Within PBE+D3(BJ), w-boron nitride [P6_3mc] (+1.5% [0001] uniaxial strain, lateral dimensions fixed) is found to have a lowest Γ-point phonon frequency excluding acoustic modes (imaginary reported as negative) of 471.1 cm^-1 and a ⟨ε∞⟩ of 4.633. When unstrained BN (zincblende, F-43m) is measured, the electronic permittivity is 4.5.

Within GFN1-xTB (tight binding), B2NP [R3m] (-1% biaxial strain parallel to (0001)) is found to have a theoretical minimum vertical band gap of 1.479 eV.

Within PET-OMat-S (machine-learned potential), ZrZn3 [Pm-3m] (remark: without LO-TO splitting) is found to have a top zone-centre optical mode of 210 cm^-1.

Ba3CdP2O [P4/mmm] was studied in SevenNet-l3i5 (machine-learned potential), where its cell volume per atom equals 32.7 A^3/atom.

Within DFT (PBE), Sr2TiRuO6 [I4/m] is found to have a magnetic moment of 0.20 Bohr magnetons per atom.

Within PET-OMat-S (machine-learned potential), h-zirconium ruthenium phosphide is found to have a heat of formation of -1.12 eV per atom.

EuCd2Sb2 [P-3m1] (under 6 GPa pressure) was studied in PBEsol+U, where its magnetic moment equals 1.40 Bohr magnetons per atom. Measurements on EuCd2Sb2 (trigonal layered, CaAl2Si2 type, P-3m1) at ambient pressure find a saturation moment per atom of 1.39 μB (single crystal, 1.8 K, SQUID magnetization).

rock salt magnesium telluride was studied in DFT (PBE), where its cell volume per atom equals 26.6 A^3/atom. When MgTe (P63mc) is measured, the volume is 33.00 Å³/atom (diffraction).

Ni4In7Sb [R3m] was studied in DFT (PBE), where its DOS near EF (about ±0.4 eV) equals 0.462 states/eV per atom.

MnCo2NiAl4 [Cmmm] (Cmmm-ordered, unlike-pair fraction 43%) was studied in WC (remark: doubtful: it includes the strain energy of another functional's geometry), where its heat of formation equals -0.50 eV per atom.

TiWCr2C2 [P4mm] (-0.75% [110] uniaxial strain) was studied in DFT-LDA, where its DOS near EF (about ±0.2 eV) equals 0.607 states/eV per atom.

Within GFN1-xTB (tight binding), In2PAs [P-4m2] ([001], [100] shear strain component = +6.75%) is found to have an E(ε) − E(0) of 9.309 meV/atom and a σ_shear of 1.661 GPa.

TaVO4 [Cmmm] was studied in DFT (PBEsol), where its cell volume per atom equals 10.9 A^3/atom.

SrPbTi2O6 [Pmm2] (-0.75% biaxial strain parallel to (010)) was studied in DFT (PBEsol), where its d_max from Sr to its first coordination shell equals 2.890 angstrom and its lattice strain perpendicular to the (010) planes equals 0.489 %.

Within MACE-MPA-0 (machine-learned potential), GaInAlN3 [Imm2] is found to have a lowest Γ-point phonon frequency excluding acoustic modes (imaginary reported as negative) of -168.8 cm^-1.

Within DFT (PBE), zircon-type ZrSiO4 is found to have a theoretical band gap of 4.69 eV. Measurements on it find a band gap of 7.1 eV (estimate from synchrotron-excited luminescence spectra).

MnNi4 [R-3m] was studied in DFT (PBEsol), where its DOS near EF (about ±0.2 eV) equals 1.697 states/eV per atom, its spin polarisation in the vicinity of the Fermi level equals -37.13 % and its maximum local spin moment equals 0.486 Bohr magnetons. In experiments on Ni0.8Mn0.2 (alloy), the ordered moment is 0.98 μB (for Mn, 96 K, in 20 kOe field, neutron diffuse scattering).

A nanosheet of WMoS4 (both in-plane lattice constants changed by -1%) was studied in DFT (PBE), where its theoretical band gap equals 1.79 eV.

Within rev-vdW-DF2, Pb2SSe [P4/nmm] (started as Pmn21) is found to have a ΔE (vs. P4/nmm phase) of -1.12 meV/atom.

NaBaIn2GaP4 [P-42m] (-4.5% [001] uniaxial strain, lateral dimensions fixed) was studied in DFT (PBE) (remark: doubtful), where its DOS near EF (about ±0.2 eV) equals 0.041 states/eV per atom.

Within DFT-LDA, In2BSb3 [I-4m2] is found to have a theoretical band gap of 0.00 eV.

PbNbO3 [I4/m] was studied in DFT (PBEsol), where its cell volume per atom equals 15.3 A^3/atom.

Within AM05, RuNiSi4 [R-3m] (under 6 GPa pressure) is found to have a DOS near EF (about ±0.2 eV) of 0.326 states/eV per atom.

Within DFT-LDA, Ag3Sb [Pmm2] (+1% biaxial strain in the (001) plane) is found to have a DOS near EF (about ±0.2 eV) of 0.275 states/eV per atom.

SnBi [Pm-3m] was studied in DFT (PBE), where its heat of formation equals 0.10 eV per atom.

Mn2AuPdNi4 [Pmmm] was studied in DFT (PBEsol), where its DOS near EF (about ±0.2 eV) equals 0.864 states/eV per atom, its spin polarisation in the vicinity of the Fermi level equals -20.40 % and its maximum local spin moment equals 3.489 Bohr magnetons.

Within r2SCAN+rVV10, WMoO4 [Cmmm] (under 8 GPa pressure) is found to have a DOS near EF (about ±0.2 eV) of 0.257 states/eV per atom.

Within PET-OMat-S (machine-learned potential), Ga7As6Sb [I-4m2] (-1.6% biaxial strain parallel to (001)) is found to have an E(ε) − E(0) of 3.890 meV/atom and a mean biaxial stress (tension positive) of -1.604 GPa.

PbGe5 [P21] was studied in SevenNet-l3i5 (machine-learned potential), where its cell volume per atom equals 24.1 A^3/atom.

MnVNP [Cc] was studied in DFT (PBEsol), where its cell volume per atom equals 10.8 A^3/atom.

GeSi3 [Fmm2] (-1% biaxial strain parallel to (100)) was studied in PET-MAD-S 1.6 (machine-learned potential), where its cell volume per atom equals 21.6 A^3/atom.

Within GW (G0W0 from PBE), tetragonal SiS2 [I-42d] is found to have a theoretical minimum vertical band gap of 4.380 eV.